formula & symmetry & case & method & remark & magnetization M [μB per atom] & expt. \\
\hline
Cs2SrMnI2Br4 & I4/mmm, tetragonal & - & PBEsol & - & 0.50 & - \\
ordered Pt4CoZn0.5Hg0.5 & I4/mmm, tetragonal & - & r²SCAN & - & 0.48 & - \\
intermetallic HfMnAu4 & P4/mmm, tetragonal & under 4 GPa & HSE06 & - & 0.73 & - \\
hafnium cobalt nickel silicide (HfCoNiSi2) & I-4m2, tetragonal & - & r2SCAN+SOC & - & 0.24 & - \\
cobalt gallium germanide (Co3Ga2Ge) & Cmmm, orthorhombic & applied [100]–[001] shear of +3.6% & r²SCAN & - & 0.32 & - \\
PdNi2Ga & P4/mmm & - & TM & - & 0.21 & - \\
cerium scandium silicide (CeScSi) & I4/mmm, tetragonal & - & PBEsol+U & - & 0.34 & - \\
zirconium molybdenum titanium telluride (ZrMoTiTe6) & R3, rhombohedral & - & PBEsol+SOC & - & 0.13 & - \\
intermetallic VFe2 & Immm, orthorhombic & - & r²SCAN & doubtful & 1.13 & - \\
CuNiGe3O8 & Cm, monoclinic & - & SOGGA & - & 0.23 & - \\
iron gallium boride (Fe2GaB2) & Cmmm, orthorhombic & - & HSE06 & - & 0.68 & - \\
intermetallic TiAgCu & I4mm, tetragonal & in the ZrAgCu lattice & PBEsol+SOC & - & 0.16 & - \\
Fe2Ni3Pt & P4/mmm & - & HSE06 & doubtful: it relaxed to a cell whose proportions differ from the given one's by over 8% & 1.61 & - \\
NiAuAg2 & R3m & - & HISS & doubtful & 0.26 & - \\
Heusler MnFe2Ge & - & - & PBEsol & - & 0.75 & MnFe2Ge (hexagonal DO19, P63/mmc): saturation moment per atom 1.255 μB (5 K, vibrating sample magnetometry) \\
calcium osmium ruthenium oxide (CaOsRuO6) & P312, trigonal & in the SrOsRuO6 lattice & r²SCAN & doubtful & 0.00 & - \\
chromium tin oxide (CrSnO2) & P6_3/mmc, hexagonal & -0.75% (11-20) biaxial strain & HSE06 & - & 0.74 & - \\
L10 FePt & P4/mmm & +3% uniaxial strain along [100] & HSE12s & - & 1.91 & unstrained FePt (P4/mmm): net moment 1.7 μB/atom \\
intermetallic WNi & P4/mmm, tetragonal & in the WIr lattice & LAK & - & 0.43 & - \\
intermetallic HfAl2Mn3 & P4/mmm, tetragonal & applied [100]–[001] shear of +1.8% & TASK & - & 1.66 & - \\
intermetallic CoPd3 & P4/mmm, tetragonal & +1% (001) biaxial strain & r²SCAN & - & 0.75 & unstrained CoPd3 (alloy, Fm-3m): saturation moment per atom 0.85 μB (magnetic induction) \\
L12 VPd3 & - & - & r²SCAN & not the ground state; doubtful & 0.34 & - \\
intermetallic YCo4Sn & Cmmm, orthorhombic & - & PBEsol & - & 0.74 & - \\
scandium manganese silicide (ScMn2Si2) & I4/mmm, tetragonal & - & WC & - & 0.67 & - \\